First-principles data

compound & symmetry & functional & formation energy from the elements [eV/atom] & observed \\
\hline
monoclinic RbPb₂LaBr₈ & P2/m & r2SCAN+rVV10 & -1.55 & - \\
tetragonal ScNiIr₂B & P4/mmm & DFT-r2SCAN & -0.68 & - \\
triclinic C₁₆H₁₈Cu₃N₂O₁₈P₄ & P1̄ & r2SCAN+rVV10 & -0.80 & - \\
orthorhombic SnGeP₂ & Ima2 & DFT-r2SCAN & 0.06 & - \\
CsCl-type ZrCo & - & DFT-r2SCAN & -0.32 & formation enthalpy -71.6 kJ/mol (298 K, direct synthesis calorimetry) \\
monoclinic GeN₂Br₂ & C2/m & r2SCAN+rVV10 & -0.34 & - \\
V12IrSn3 & Pmmm & DFT-r2SCAN & -0.21 & - \\
rhombohedral Na₂CaPbCl₆ & R3 & r2SCAN+rVV10 & -2.11 & - \\
tetragonal Sc₂TaAl₉ & P4/mmm & DFT-r2SCAN & -0.39 & - \\
tetragonal Sr₂Pd₄In₃Bi & P4̄m2 & DFT-r2SCAN & -0.66 & - \\
monoclinic C₁₈H₁₃BrO₂S & P2₁ & r2SCAN+rVV10 & -0.06 & - \\
orthorhombic YBi₂IrO₈ & Cmmm & DFT-r2SCAN & -1.52 & - \\
scheelite-type NaBiW₂O₈ & I4̄ & DFT-r2SCAN & -2.16 & - \\
monoclinic NaAg₂PtCl₈ & P2/m & r2SCAN+rVV10 & -0.90 & - \\
tetragonal DyNi₄P₂ & P4₂/mnm & DFT-r2SCAN & -0.87 & - \\
monoclinic VMoO₅ & Cm & r2SCAN+U+rVV10 & -2.10 & - \\
cubic V₃PtN & Pm3̄m & DFT-r2SCAN & -0.93 & - \\
Mg3Ni2Pd & P4/mmm & DFT-r2SCAN & -0.29 & - \\
tetragonal Ba₂Au₃In₄Sb & P4̄m2 & DFT-r2SCAN & -0.63 & - \\
monoclinic FeGa₂Cl₆ & C2/c & r2SCAN+U+rVV10 & -1.14 & - \\
tetragonal ScMnFeC₂ & I4̄m2 & DFT-r2SCAN & -0.06 & - \\
BaLaAl & Imm2 & DFT-r2SCAN & -0.23 & - \\
HfTaNb2 & P4/mmm & DFT-r2SCAN & 0.06 & - \\
tetragonal Mn₅GeB₂ & I4/mcm & DFT-r2SCAN & -0.26 & - \\